compound; space group; system; experiment; theory; average volume per atom [Å^3/atom]
SrZnO2; Pnma; P = 4 GPa; SrZnO2 (Pnma) at ambient pressure: volume 13.90 Å³/atom (diffraction); r2SCAN+D3(BJ); 13.1